Formula  Space group  System  expt.  Theory  Remark  Result
Re3Se4Cl  P-1  free-standing 2D crystal, 2-layer  -  PBE+D3(BJ)  -  electron affinity χ 5.19 eV
YNbPd  I4mm  (110) surface plane, 6.8 Å thick film  -  DFT-PBEsol  -  surface energy γ 1.26 J m-2
Li3NbS2Te2  Cmm2  -  -  DFT-PBEsol  -  calculated widest gap in the density of states around EF 1.152 eV; calculated ε(lowest unoccupied) − ε(highest occupied) 1.152 eV
HfWVIrO8  Pmmm  -  -  r²SCAN+rVV10  doubtful: it includes the strain energy of another functional's geometry  E_f -2.32 eV per atom
CsCl-type AlIr  -  neutral antisite Al on the Ir sublattice, supercell of 32 atoms, under iridium-rich conditions  -  DFT-PBEsol  -  E_f 3.96 eV
β-trisilicon tetranitride  P63/m  Al-for-Si substitution, 1 out of 12  -  PET-OMat-S+D3(BJ) (machine-learned potential)  -  substitutional energy 1.08 eV
WFe2B3  Amm2  -  -  DFT-PBE  -  unit-cell edge length a 8.891 Å; unit-cell parameter b 3.058 Å; c 7.938 Å
KVH3  Pm-3m  Mo-for-vanadium substitution, 1 out of 8  -  DFT-PBE  -  calculated widest gap in the density of states around EF 1.110 eV; calculated ε(lowest unoccupied) − ε(highest occupied) 0.000 eV
Al2CTe  R3m  (11-20) surface plane, 7.3 Å thick film  -  DFT-HSE06  -  electron affinity χ 3.63 eV
GaAlP2  P3m1  (11-20) surface plane, 9.7 Å thick film  -  DFT (LDA)  -  ionization potential (IP) 5.76 eV
TiWMo2Al12  P-1  -  -  PET-OMat-S (machine-learned potential)  -  bulk modulus B0 132 GPa
Al4TeSeS2  P3m1  -  -  PBE+D3(BJ)  -  unit-cell edge length a 7.455 Å; c 16.14 Å
germanium(IV) oxide  I41/amd  -  GeO2 (P42/mnm): volume 9.20 Å³/atom (diffraction)  MACE-MPA-0 (machine-learned potential)  -  V/N 21.4 Å³ per atom
LaZn3Pt2  P6/mmm  -  -  DFT-PBE  doubtful: it includes the strain energy of another functional's geometry  E_f -0.72 eV per atom
GeTiO4  P-421m  Nb substituting for Ti, 1 in 4  -  DFT-r2SCAN  -  unit-cell edge length a 4.509 Å; c 5.960 Å; average of the 6 shortest interatomic distances from the doping site 2.007 Å; change in average atomic volume 1.878 %
cubic cobalt monogermanide  -  (001) surface plane, 9.2 Å thick film  bulk CoGe (P213): band gap 0 eV (metallic, no gap)  DFT-PBE  -  calculated E_gap 0.00 eV
LiAgCl2  C2/m  Na substituting for Li, 1 in 8  -  DFT-PBE  -  unit-cell edge length a 12.77 Å; unit-cell parameter b 3.832 Å; c 6.748 Å; average of the 6 shortest interatomic distances from the doping site 2.802 Å; change in average atomic volume 1.837 %
ZrTiSi4  F222  (110) surface plane, 4.3 Å thick film  -  DFT (LDA)  -  E_vac − EF 3.91 eV
ZrSnTe4  P2/m  -  -  optB88-vdW  doubtful: it includes the strain energy of another functional's geometry  E_f -0.43 eV per atom
NiAs-type scandium monotelluride  -  S-for-Te substitution, biaxial ε∥ = +1% on (0001), 12.5% S  -  DFT-PBEsol  -  D(E) averaged from about 0.4 eV below to about 0.4 eV above EF 0.712 states/eV per atom
MgIn5  P-62m  (10-10) surface plane, 15.1 Å thick film  -  AM05  -  E_vac − EF 3.66 eV
InAl4  I4/mmm  (110) surface plane, 8.5 Å thick film  -  DFT-PBEsol  doubtful: it includes the strain energy of another functional's geometry  surface energy γ 0.83 J m-2
InGaAs2  Cm  (010) surface, 8.4 Å film  -  DFT (LDA)  -  ionization potential (IP) 5.02 eV
Nb2SSe3  P3m1  -  -  r²SCAN+rVV10  doubtful  D(E) averaged from about 0.4 eV below to about 0.4 eV above EF 0.675 states/eV per atom
Ba3SrZr2Sn2O12  I4mm  -  -  DFT-r2SCAN  -  E_f -3.03 eV per atom
InGaPSb  R3m  (11-20) surface plane, 6.3 Å thick film  -  DFT-PBEsol  -  ionization potential (IP) 4.89 eV
WMoS4  Pmmn  free-standing 2D crystal, 1-layer slab  -  rev-vdW-DF2  -  reciprocal of the direction-averaged inverse hole effective mass 0.503 m0
NiFe  C2/m  (100) surface, 8.1 Å film  -  MEAM (force field)  -  surface energy γ 1.94 J m-2
ScBSe3  I-4m2  -  -  DFT (LDA)  -  lowest optical-branch frequency at the BZ center (negative for an imaginary mode) 38.31 cm^-1
ScInGaAlS6  Cm  -  -  PET-MAD-S 1.6 (machine-learned potential)  -  V/N 22.4 Å³ per atom
SnGeS2Se2  P2/m  sheet, 1 layer  -  HSE03  -  calculated E_gap 0.75 eV
Al5GaN6  P31m  -  -  SevenNet-l3i5 (machine-learned potential)  -  lowest optical-branch frequency at the BZ center (negative for an imaginary mode) 200.6 cm^-1